Simulation summary

compound & space group & system & measured & method & remark & result \\
\hline
CsRhSeS & #160 & - & - & MACE-MPA-0 (machine-learned potential) & - & mixing energy relative to CsRhSe$_{2}$ and CsRhS$_{2}$ in the R-3m structure 6.188 meV/atom \\
titanite-type CaGe2O5 & C2/c & Ga substituting for Ge (6-fold site), 1 in 8 & - & r2SCAN & - & ΔE$_{sub}$ 1.42 eV \\
Fe$_{5}$PtPd$_{4}$ & #123 & - & - & HSE06 & doubtful: the cell isn't fully relaxed & DOS near E$_{F}$ (about ±0.4 eV) 0.396 states/eV per atom; spin polarization near E$_{F}$ -52.15 %; highest spin magnetic moment among all atomic sites 3.536 Bohr magnetons \\
Zr$_{5}$P$_{2}$S$_{4}$ & #166 & Se$_{P}$, site fraction 1/6 & - & r2SCAN & - & DOS near E$_{F}$ (about ±0.4 eV) 0.347 states/eV per atom \\
Ga$_{8}$P$_{5}$As$_{3}$ & #156 & Zn$_{Ga}$ (site 2 of 8), site fraction 1/24 & - & LDA & doubtful: it includes the strain energy of another functional's geometry & ΔE$_{sub}$ 0.76 eV \\
MgPt$_{5}$Zn$_{4}$ & #123 & - & - & LDA & - & DOS near E$_{F}$ (about ±0.2 eV) 0.213 states/eV per atom \\
CdTe (cadmium telluride) & #136 & - & CdTe (F-43m): volume 34.01 Å³/atom (diffraction) & Stillinger-Weber (force field) & - & volume per atom 37.3 A^3/atom \\
Ca$_{2}$PtCuAl$_{4}$ & #6 & - & - & r2SCAN & - & DOS near E$_{F}$ (about ±0.4 eV) 0.363 states/eV per atom \\
Ca$_{3}$VN$_{3}$ & #63 & Sn$_{V}$, site fraction 1/4 & - & TM & - & total magnetic moment per cell 1 Bohr magnetons; highest spin magnetic moment among all atomic sites 0.102 Bohr magnetons \\
Sc$_{3}$AuIn$_{2}$ & #123 & (101) facet, 12.7 Å thick layer & - & PBEsol & - & E$_{vac}$ − E$_{F}$ 3.71 eV \\
RbMnSe2 & I-4m2 & (100) surface, 3.9 Å film & - & PBEsol & - & specific surface energy 0.41 J/m2 \\
1T-titanium ditelluride & #164 & two-dimensional (2D) nanosheet, 3-layer-thick film & - & LDA & - & DOS near E$_{F}$ (about ±0.2 eV) 0.506 states/eV per atom \\
AuSbTe & #15 & (110) facet, 12.6 Å thick layer & - & HSE12 & - & IP 5.08 eV \\
Hf$_{5}$In$_{3}$ & #123 & - & - & PBEsol & without LO-TO splitting & ω$_{max}$(Γ) 159 1/cm \\
LaFe$_{2}$Ga$_{9}$ & #191 & neutral Ga$_{i}$, periodic cell with 24 atoms & - & HSE06 & - & DOS near E$_{F}$ (about ±0.4 eV) 0.184 states/eV per atom \\
Y$_{5}$RhAu$_{4}$ & #123 & (101) facet, 10.3 Å thick layer & - & PBEsol & - & E$_{vac}$ − E$_{F}$ 3.65 eV \\
Au$_{2}$Ag$_{7}$InSn$_{2}$ & #156 & neutral V$_{Au}$ (next to 6 Ag and 6 Au), 48-atom supercell, referenced to the pure elements & - & SevenNet-l3i5 (machine-learned potential) & - & E$_{form}$ 0.50 eV \\
PbCdSn$_{2}$TeSe$_{3}$ & #47 & - & - & PBEsol & - & avg. distance from Te to its 6 NNs 3.037 Å \\
CdI2-type silicon disulfide & - & Ir$_{Si}$, site fraction 1/9 & - & PBEsol & doubtful: it includes the strain energy of another functional's geometry & ΔE$_{sub}$ 0.52 eV \\
AlBN$_{2}$ & #156 & - & - & PET-MAD-S 1.6 (machine-learned potential) & - & volume per atom 8.2 A^3/atom \\
wurtzite-stannite Cu$_{2}$HgSiSe$_{4}$ & - & Fe$_{Si}$, site fraction 1/4 & - & r2SCAN & - & ΔE$_{sub}$ 0.61 eV \\
Ti$_{8}$MoWRh$_{6}$ & #139 & - & - & r2SCAN & - & ΔH$_{f}$ -0.67 eV per atom \\
Ca$_{5}$Ge$_{3}$ & #140 & neutral He$_{i}$, periodic cell with 32 atoms & - & r2SCAN & doubtful: the average over energy may be far from the value at the Fermi level itself, and can even change the other way & DOS near E$_{F}$ (about ±0.4 eV) 0.422 states/eV per atom \\
CaBiBS$_{4}$ & #12 & two-dimensional (2D) nanosheet, thickness 1 layer & - & HSE06+D3 & - & IP 6.68 eV \\